Calculated properties

rhombohedral In (space group R-3m, rhombohedral), neutral lattice vacancy, 27-atom simulation cell
functional: vdW-DF-cx
D(E) averaged from about 0.4 eV below to about 0.4 eV above E_F: 0.458 states/eV per atom

cubic CrAu3 (space group Pm-3m, cubic), (111) surface, slab thickness = 4.7 Å
functional: r²SCAN
spin polarisation near the Fermi level: 43.42 %
highest spin moment of any atom: 4.052 μB

trigonal AuCuSn2 (space group P-3m1, trigonal), (10-10) surface, slab thickness = 14.7 Å
functional: optB88-vdW
remark: doubtful
D(E) averaged from about 0.2 eV below to about 0.2 eV above E_F: 0.390 states/eV per atom

cubic IrRhZnGe (space group F-43m, cubic), (110) surface, slab thickness = 8.6 Å
functional: AM05
D(E) averaged from about 0.2 eV below to about 0.2 eV above E_F: 0.520 states/eV per atom

SrF2, (110) film, about 8 Å thick, with Ca for the outermost Sr
functional: optB88-vdW
electron affinity: 1.46 eV

zinc blende InBi, (110) surface, slab thickness = 4.8 Å
functional: r²SCAN
ionization potential: 4.59 eV

cubic Ag3AsO4 (space group P-43n, cubic)
functional: PBEsol
mean atomic volume: 14.1 Å³ per atom
measured: volume 14.31 Å³/atom (diffraction)

rhombohedral MgCdZn3O5 (space group R3m, rhombohedral)
functional: PBE+D3(BJ)
remark: doubtful: it includes the strain energy of another functional's geometry
formation energy from the elements: -1.56 eV/atom